Simulation summary

compound & space group & functional & remark & sound velocity, longitudinal [km s⁻¹] & transverse elastic wave velocity [km s⁻¹] & θ_Debye [K] & experiment \\
\hline
LaCoGe3 & I4mm & DFT (PBEsol) & - & 4.98 & 2.83 & 356 & - \\
Ti2CS & P6_3/mmc & revPBE & - & 8.65 & 5.30 & 745 & longitudinal speed of sound 8.2 km/s (polycrystal), transverse speed of sound 5.2 km/s (hexagonal 211 MAX phase, ceramic, 300 K, ultrasonic echo-pulse), Debye temperature 745 K (hexagonal 211 MAX phase, ceramic, 300 K, from elastic constants, ultrasonic time-of-flight) \\
cubic gallium antimonide & - & revPBE & - & 3.91 & 2.34 & 245 & longitudinal speed of sound 4.3 km/s, transverse speed of sound 2.52 km/s, Debye temperature 266 K \\
Nd3Ni13B2 & P6/mmm & DFT-LDA & - & 5.66 & 2.97 & 428 & Debye temperature 285.9 K (calorimetric) \\
cubic cobalt diselenide & Pa-3 & r2SCAN+D4 & - & 4.91 & 2.88 & 372 & Debye temperature 345 K (calorimetric, low-temperature specific heat) \\
YCo3B2 & P6/mmm & DFT-LDA & - & 7.43 & 4.24 & 645 & Debye temperature 573 K (calorimetric, specific heat) \\
ZB indium arsenide & - & BLYP & - & 3.77 & 2.18 & 227 & longitudinal speed of sound 4.28 km/s, transverse speed of sound 2.35 km/s, Debye temperature 247 K (zinc blende) \\
NdGaO3 & Pnma & optB88-vdW & - & 6.13 & 3.29 & 477 & Debye temperature 514.2 K (77 K, from elastic constants, ultrasonic elastic constants) \\
Cu3Au-type HfRh3 & - & r2SCAN+D3 & - & 5.57 & 3.10 & 416 & Debye temperature 400 K (calorimetric, annealed 3 h at 1700 C) \\
rock salt vanadium monoxide & - & BEEF-vdW & - & 6.48 & 3.29 & 455 & Debye temperature 614 K \\
hcp cadmium & - & DFT (PBE) & - & 2.71 & 1.31 & 152 & longitudinal speed of sound 2.78 km/s (plate (bulk) velocity), transverse speed of sound 1500 m/s (from measured elastic properties), Debye temperature 172 K (298 K, calorimetric, room temperature fit) \\
calcium magnesium silicide (CaMgSi) & Pnma & PBE+D3 & - & 6.99 & 4.36 & 510 & - \\
L12 YbIn3 & - & DFT-LDA & - & 3.41 & 1.97 & 230 & - \\
rock-salt RbBr & Fm-3m & r2SCAN meta-GGA & - & 2.66 & 1.46 & 133 & longitudinal speed of sound 2.591 km/s (isotropic speed), transverse speed of sound 1.4 km/s (at 298 K), Debye temperature 130 K (measured at about half the Debye temperature) \\
LuNiSi3 & Cmmm & DFT (PBE) & - & 5.95 & 3.54 & 463 & - \\
BaSn5 & P6/mmm & r2SCAN+rVV10 & - & 3.07 & 1.57 & 165 & Debye temperature 182 K (roughly, from the low-temperature heat capacity, on a single crystal) \\
PdPb2 & I4/mcm & RPBE & - & 2.58 & 1.11 & 126 & Debye temperature 147 K (single crystal, calorimetric, normal-state low-temperature specific heat) \\
Mg2Pb & Fm-3m & rVV10 & - & 3.44 & 1.98 & 215 & Debye temperature 244 K \\
rutile nickel fluoride & P4_2/mnm & DFT (PBE) & - & 5.90 & 2.95 & 427 & longitudinal speed of sound 6.147 km/s (rutile, 300 K, isotropic Hill average from single-crystal elastic constants, ultrasonic pulse), transverse speed of sound 3.088 km/s (rutile, 300 K, isotropic Hill average from single-crystal elastic constants, ultrasonic pulse), Debye temperature 461.9 K (rutile, 300 K, from elastic constants, from Hill average sound velocities at room temperature, ultrasonic pulse) \\
DyCuGe & P6_3mc & vdW-DF3-opt2 & - & 4.43 & 2.59 & 320 & - \\
chalcopyrite copper iron sulfide & - & revPBE+D3 & D3 may have made this false & 4.83 & 1.97 & 257 & longitudinal speed of sound 4.72 km/s (tetragonal chalcopyrite, ceramic, 300 K, ultrasonic 5 MHz transducer), transverse speed of sound 2.536 km/s (tetragonal chalcopyrite, ceramic, 300 K, ultrasonic 5 MHz transducer), Debye temperature 319 K (tetragonal chalcopyrite, ceramic, 300 K, from elastic constants, derived from ultrasonic sound velocities) \\
spinel LiTi2O4 & Fd-3m & DFT (PBE) & - & 7.77 & 4.31 & 645 & Debye temperature 685 K (spinel, 10 K, calorimetric, specific heat T^3 term) \\
PtHg & P4/mmm & OFR2 & - & 3.40 & 1.37 & 178 & PtHg (phase not stated): Debye temperature 206 K (from two-phase Hg63Pt37 sample, Mössbauer recoil-free fraction) \\
cesium thiocyanate (CsSCN) & Pnma & optB86b-vdW & - & 2.71 & 1.34 & 146 & Debye temperature 132 K (from elastic constants, from room-temperature ultrasonic elastic constants) \\